Simulation summary

PBEsol run on PdPtSi (F-43m) finished: lattice parameter a = 5.664 Å, volumetric mass density = 12.05 g/cm3, mean distance to the closest neighbouring atom = 2.452 Å, minimum distance from Pd to its nearest neighbors = 2.452 Å, distance from Pd to its farthest first-shell neighbor = 2.452 Å
revTPSS run on Ag2GaLi4Zn (R3m) finished: near-Fermi-level density of states (DOS, window half-width ≈ 0.2 eV) = 0.309 states/eV per atom
MACE-MPA-0 (machine-learned potential) run on AlO6Pb2Ta (Fm-3m) finished: modulus of rigidity (Hill average) = 80.40 GPa, aggregate Young's modulus Y (VRH) = 207.7 GPa, C11 = 243.5 GPa, C12 = 127.7 GPa, C44 = 100.2 GPa, Poisson's ratio (Voigt–Reuss–Hill average) = 0.292
PBEsol run on AlBiO6Pb2 (Fm-3m), at a pressure of 12 GPa finished: harmonic mean of the directional hole effective masses = 0.531 m_e
PBE run on HfSn3O8 (P2/m), -1.2% biaxial strain in the (001) plane finished: conduction-band effective mass = 0.23 m_e
PBEsol run on rock-salt TaC (Fm-3m) finished: near-Fermi-level density of states (DOS, window half-width ≈ 0.2 eV) = 0.313 states/eV per atom, mean Fermi velocity ⟨vF⟩ = 9.596 10⁵ m/s
PBEsol run on PdTe2 (P-3m1) finished: volume per atom = 24.4 Å^3/atom; vs experimental value: volume 23.90 Å³/atom (113 K, diffraction)
PET-OMat-S (machine-learned potential) run on ordered Li0.25Cs0.75Br0.25I0.25Cl0.5 (P4/mmm) (remark: without LO-TO splitting) finished: maximum zone-center phonon frequency (no LO-TO splitting) = 125 cm⁻¹
LAK run on CuMnO2 (P-1) (remark: doubtful) finished: harmonic mean of the directional hole effective masses = 2.464 m_e
GW (G₀W₀@PBE) run on ordered InSe0.75S0.25 (P3m1) finished: calculated Eg^dir = 1.080 eV
rVV10 run on I3PbTl (Pm-3m), at a pressure of 2 GPa finished: lowest zone-centre optic mode frequency (negative when imaginary) = -41.11 cm⁻¹
PBEsol run on BIn2P3 (P3m1) finished: E_form = 0.11 eV/atom